Simulation summary

At the r²SCAN level, KNaO14Si4Ta2 [Pc] shows an atomic volume of 13.8 Å³ per atom. According to r²SCAN, Hf3Al4C6 [R-3m] has a spectral width of the hyperbolic region of 0.18 eV, a C* (CIE L*C*h) of 10, a CIE L* of 59, a redness (a*) of 10, a CIELAB b* of 0.0 and a minimum principal-axis plasma energy ħω_p,min of 0.85 eV. According to Meep, on r²SCAN, ReNiB [Pnma] has a 365 nm extinction ratio as a wire-grid polarizer of 29.1 dB and a transmission of the wire grid at 365 nm of 65 %. At the r²SCAN+rVV10 level, ordered Sn0.375Ge0.5Si0.125 [C2] shows a largest principal value of the r2SCAN BTE lattice thermal conductivity tensor at 300 K of 18.96 W m-1 K-1. At the r²SCAN level, As4CdGe2Zn [I-4] shows a formation energy per atom of -0.18 eV per atom. According to r²SCAN, Cr3Cu6Mo4O24Rh [P1] has a mass per unit volume of 5.60 g/cm³, an E_compound − E_competing phases of 96 meV/atom and an atomisation energy per atom of 5.00 eV per atom. At the r²SCAN level, the (10-10) surface of ZnAl5As6 [P31m] shows an electron work function of 5.74 eV. At the r²SCAN level, Al3CZr5 [P63/mcm] shows a G-modulus of 69 GPa and a Young's modulus (Y) of 171 GPa. According to GGA-PBEsol, H4LiPd3 [Pbam] has a bulk modulus K of 104 GPa. According to r²SCAN+rVV10, indium(II) sulfide (InS) [R3m] has a theoretical E_gap of 1.19 eV. As measured, InS (Pnnm) has a band gap of 1.9 eV (single crystal, 300 K, optical measurements). At the r²SCAN+rVV10 level, BeGeN2 [Pmc21] shows a bulk modulus K of 215 GPa. According to r²SCANh, chalcopyrite AgGaS2 [I-42d] has a static εr of 8.5. In experiments on AgGaS2 (I-42d), the static permittivity is 8.37 (chalcopyrite). At the r²SCAN+rVV10 level, Mg4(NO3)(OH)5F2 [P1] shows an atomic volume of 11.3 Å³ per atom. According to r²SCAN, SrAg2SiS4 [I-42m] has an atomic volume of 21.9 Å³ per atom. At the TASK level, O2SnZn [Pmn21] shows a theoretical TASK lowest direct band gap minus fundamental band gap of 0.28 eV. At the r²SCAN level, BiHf2KNi2Sb2 [P3m1] shows a formation energy per atom of -0.58 eV per atom.